DFT results

We ran r²SCAN on monoclinic NaSb (P2_1/c) and found that its lattice parameter a is 6.788 Å, its cell parameter along the b axis is 6.325 Å, its cell length c is 12.472 Å and its β is 117.29 deg. When NaSb (P21/c) is measured, a = 6.8, b = 6.34, c = 12.48 Å (experimental cell quoted from Crystal Structures 1, on the paper's own axes).
We ran r2SCAN+rVV10 on rock-salt NaI and found that its electronic part of the relative permittivity (ε_el) is 3.20. Experimentally, it has an electronic permittivity of 3.01 (293 K).
We ran vdW-DF3-opt2 on monoclinic CuCdSe2O6 (P2_1/c) and found that its heat of formation is -0.94 eV atom⁻¹.
We ran PBE0 on tetragonal Ga4Pb4GeS12 (P-42_1c) and found that its calculated E_g (direct) is 3.99 eV. As measured, it has a band gap of 2.28 eV (optical absorption edge).
We ran r²SCAN on tetragonal In5CoCe (P4/mmm) and found that its V/N is 23.0 Å3/atom. Experimentally, it has a volume of 22.80 Å³/atom (diffraction).
When La3S4 (I-43d) is calculated with LDA, the aggregate shear modulus is 41.6 GPa, the isotropic Young's modulus is 108 GPa, the isotropic Poisson's ratio is 0.304, the elastic tensor component C11 is 151 GPa, the elastic tensor component C12 is 62.4 GPa and the elastic tensor component C13 is 62.4 GPa.
We ran r2SCAN+rVV10 on BiCu3S3 (P212121) (remark: the highest of several in any direction) and found that its ω_LO(Γ) is 355 1/cm.
We ran r²SCAN on cubic MoNa2O4 (r2SCAN-D4 optimized structure) (remark: of the electrons alone, at long wavelengths) and found that its refractive index n is 1.68 and its optical anisotropy Δn is 0.000. As measured, it has a refractive index of 1.714 (powder, at 589 nm, grain immersion).
We ran r2SCAN+D4 on B1 HfN and found that its P-wave velocity is 6.06 km/s, its transverse speed of sound is 3.47 km/s and its Θ_D is 503 K. Experimentally, it has a Debye temperature of 291 K (NaCl type, 298 K, diffraction, X-ray Debye-Waller factors).
We ran LAK on B4C (Cm) and found that its aggregate shear modulus is 221 GPa, its isotropic Young's modulus is 508 GPa and its isotropic Poisson's ratio is 0.151. In the lab, B4C (R-3m) shows a shear modulus of 188 GPa (ceramic, hot pressed) and a Poisson's ratio of 0.21 (reinforcement particles). In the lab, B4C (rhombohedral, R-3m) shows a Young's modulus of 450 GPa (293 K).
We ran LDA on orthorhombic CsOH (Cmc2_1) and found that its V/N is 16.2 Å3/atom.
We ran PET-MAD (a learned potential that was trained on r2SCAN), at its own relaxed structure and not DFT's on Heusler SnHfRu2 and found that its V/N is 16.3 Å3/atom.
We ran PBE, Reuss's bound, as under hydrostatic pressure on hcp Cd (P6_3/mmc) and found that its compression modulus is 38 GPa. Experiment gives Cd (P63/mmc) a bulk modulus of 46.7 GPa (298 K, isothermal).
We ran LAK on cubic SiB6 (Pm-3m) and found that its lattice parameter a is 4.148 Å. In the lab, it shows a = 4.13 Å (diffraction).
We ran BLYP on inverse spinel CuFe2O4 (Imma) and found that its heat of formation is -1.17 eV atom⁻¹. In experiments on CuFe2O4 (phase not stated), the formation enthalpy is -231.35 kcal/mol (298 K).
When Ca2Ge (Pnma) is calculated with rev-vdW-DF2, the heat of formation is -0.68 eV atom⁻¹.
When orthorhombic RbC8 (Fddd) is calculated with revPBE, the heat of formation is -0.01 eV atom⁻¹. As measured, it has a formation enthalpy of -11.6 kcal/mol (298 K).
When tetragonal Ni2LuB2C (I4/mmm) is calculated with optB88-vdW, the heat of formation is -0.53 eV atom⁻¹.
We ran LAK on monoclinic CePO4 (P2_1/c) and found that its lattice parameter a is 6.523 Å, its cell parameter along the b axis is 7.086 Å, its cell length c is 8.271 Å and its β is 126.31 deg. In experiments on CePO4 (P21/c), b = 7.016 Å (diffraction, on the paper's own axes).
When CdI2-type TiTe2 is calculated with HSE06, corrected for spin-orbit coupling, the heat of formation is -0.83 eV atom⁻¹. Experimentally, TiTe2 (P-3m1) has a formation enthalpy of -50.9 kcal/mol.
We ran BLYP on NaSi3BO8 (P-1) and found that its elastic tensor component C33 is 106 GPa, its elastic tensor component C44 is 56.8 GPa and its elastic tensor component C66 is 35.2 GPa.
We ran an optimally tuned hybrid with spin-orbit coupling on Mg2GeSe4 (Pnma) (on the r2SCAN structure) and found that its calculated E_gap is 2.91 eV. In the lab, it shows a band gap of 2.02 eV (orthorhombic, single crystal).
When hexagonal PbPt is calculated with BEEF-vdW, with its ensemble's spread, the heat of formation is -0.20 eV atom⁻¹. Experimentally, PbPt (P63/mmc) has a formation enthalpy of -69 kJ/mol (give or take 0.034, by direct synthesis calorimetry).
When rhombohedral TbRbSe2 (R-3m) is calculated with optB88-vdW, the lattice parameter a is 4.230 Å and the cell length c is 23.759 Å. Measurements on it find a = 4.22, c = 23.631 Å (153 K, diffraction).